DFT results

DFT (PBEsol) gives Cd3SeTe2 (space group P-3m1, No. 164) a density of states within about 0.2 eV of the Fermi level of 0.381 states/eV per atom.
HSE06@PBE gives MgZnO2 (space group Pm, No. 6) a calculated smallest direct gap of 3.481 eV. Experiment gives MgZnO2 (alloy, P63mc) a band gap of 4.5 eV (film).
MS2 predicts that YSnPI2 (space group P-6m2) (at 6 GPa) (remark: doubtful) has a density of states within about 0.2 eV of the Fermi level of 0.133 states/eV per atom.
DFT (PBEsol) predicts that YCrO3 (space group Pnma, No. 62) ((001) biaxial strain, ε∥ = +3%, ε⊥ = 0) (remark: not the ground state) has a largest spin moment on one atom of 2.381 μB, an energy relative to the unstrained cell of 26.76 meV/atom and a mean in-plane stress, positive in tension of 12.50 GPa. Experiment gives unstrained YCrO3 (Pnma) an ordered moment of 2.96 μB (for Cr, 4.2 K).
DFT (PBEsol) predicts that a 2D form of ZrSnS2Se2 (under an in-plane biaxial strain of -1%) has a work function of 6.07 eV.
DFT (PBE) gives PbCaW2S6 (space group P4/mmm, No. 123) (remark: doubtful) a density of states within about 0.2 eV of the Fermi level of 0.372 states/eV per atom.
DFT (PBEsol) gives PdNi2 (space group Immm, No. 71) ((010)-plane biaxial strain: +1%) a net magnetic moment of 0.55 μB/atom.
DFT (PBE) gives Ge7Si (space group Amm2, No. 38) (sheared by +2.25% between the [001] and [100] axes) a calculated band gap of 0.00 eV.
DFT (r2SCAN) predicts that NaZnF3 (space group Pnma, No. 62) ((001) biaxial strain, ε∥ = +3%, ε⊥ = 0) has a mean electron effective mass of 0.50 m_e.
DFT (PBEsol) predicts that Au2GaSn2Sb (space group P-4m2) (remark: doubtful) has a density of states within about 0.2 eV of the Fermi level of 0.502 states/eV per atom.
r2SCAN+D3(BJ) predicts that MgZn7O8 (space group Pm, No. 6) (+0.8% axial strain in the [010] direction) has a mean electron effective mass of 0.21 m_e.
DFT (PBE) predicts that PdAg3 (space group Pnnm, No. 58) has a density of states within about 0.2 eV of the Fermi level of 0.352 states/eV per atom.
DFT (r2SCAN) predicts that HfCo5NiGe6 (space group Cmm2, No. 35) (at 10 GPa) has a lattice constant a of 4.945 Å, a lattice constant b of 8.499 Å, a lattice constant c of 7.605 Å, a density of 10.06 g/cm³, a mean distance to the nearest neighbour of 2.395 Å and a shortest distance from Hf to its first shell of neighbours of 2.585 Å.
DFT (PBE) predicts that LaFe2P2 (space group I4/mmm) has a formation energy of -1.00 eV/atom.
DFT (PBE) predicts that Sn4SSeTe6 (space group Pm, No. 6) (in the unit cell of Mo4SSeTe6) (remark: doubtful: the cells may differ in a second way, such as a distortion that only some of them made, so their differences needn't come from the stated change) has a density of states within about 0.4 eV of the Fermi level of 0.570 states/eV per atom.
DFT (PBEsol) gives TiO2 (space group Fd-3m, No. 227) ((001)-plane biaxial strain: +2.4%) (remark: doubtful) a hole mass (harmonic mean over directions) of 1.253 m_e. In experiments on unstrained TiO2 (anatase, I41/amd), the hole mass is 0.8 m_e.
DFT (PBEsol) predicts that Sc2InN3 (space group P-3m1) (+2% biaxial strain in the (10-10) plane, other dimensions held) has a static dielectric constant of 58.4.
DFT (PBEsol) predicts that AlBN2 (space group P-4m2, No. 115) ((110)-plane biaxial strain: -1%) has a static dielectric constant of 10.1.
MACE-MPA-0+D3(BJ) (machine-learned potential) gives Ga2AlP3 (space group P3m1, No. 156) ((0001)-plane biaxial strain: -1.2%) a volume of 19.9 Å³/atom.
PET-OMat-S (machine-learned potential) gives In6PAs2Sb3 (space group P3m1, No. 156) a volume of 32.5 Å³/atom.
PW91 gives Au2BiAsO8 (space group C2, No. 5) a hole mass (harmonic mean over directions) of 4.540 m_e.
HSE06@PBE gives Ga2AlN3 (space group P3m1) (+2.4% biaxial strain in the (10-10) plane, other dimensions held) a calculated smallest direct gap of 2.964 eV. Experimentally, Ga2AlN3 (alloy, P63mc) has a band gap of 4.09 eV (film, photoluminescence peak).
DFT-LDA predicts that α-GeTe (space group R3m, No. 160) has a volume of 26.0 Å³/atom. Experiment gives GeTe (Fm-3m) a volume of 27.16 Å³/atom (diffraction).
DFT (r2SCAN) gives B2NAs (space group P-4m2, No. 115) ((110) biaxial strain, ε∥ = +1%, ε⊥ = 0) an energy relative to the unstrained cell of 2.918 meV/atom and a mean in-plane stress, positive in tension of 5.105 GPa.
DFT (PBEsol) gives tetragonal PbTiO3 (space group P4mm, No. 99) ((110)-plane biaxial strain: -0.5%) a lattice constant a of 3.871 Å, a lattice constant c of 4.172 Å, a density of 8.052 g/cm³, a mean distance to the nearest neighbour of 2.000 Å, a shortest distance from Pb to its first shell of neighbours of 2.511 Å and a longest distance from Pb to its first shell of neighbours of 2.785 Å. When unstrained PbTiO3 (P4mm) is measured, the density is 7.9 g/cm³ (single crystal). When unstrained PbTiO3 (tetragonal perovskite, P4mm) is measured, a = 3.9, c = 4.142 Å (298 K, X-ray powder diffraction).
PET-OMat-S+D3(BJ) (machine-learned potential) gives Sc3InN4 (space group Cmmm, No. 65) an energy relative to the P2/m order of -0.785 meV/atom.
PW91 gives hexagonal V2N (remark: doubtful: it includes the strain energy of another functional's geometry) a formation energy of -0.99 eV/atom. Experimentally, it has a formation enthalpy of -264.5 kJ/mol (298 K).
revPBE predicts that NiAl4 (space group C2/m) has a density of states within about 0.2 eV of the Fermi level of 0.351 states/eV per atom.
optB88-vdW gives SnPtTe4 (space group P-3m1) (remark: without LO-TO splitting) a highest zone-center phonon frequency of 154 cm-1.
PBE+D3(BJ) gives 2H-SnS2 (space group P-3m1) (+1.6% biaxial strain in the (0001) plane) (remark: doubtful) a static dielectric constant of 16.3. Measurements on unstrained SnS2 (P-3m1) find a static permittivity of 17.8 (in the basal plane).
r2SCAN+rVV10 gives ReSeTe (space group R3m, No. 160) (remark: doubtful: it includes the strain energy of another functional's geometry) a formation energy of 0.09 eV/atom.
PET-OMat-S (machine-learned potential) predicts that Ga2Al2SnO8 (space group C2/m, No. 12) ((100)-plane biaxial strain: -1%) has an energy relative to the unstrained cell of 2.257 meV/atom and a mean in-plane stress, positive in tension of -3.130 GPa.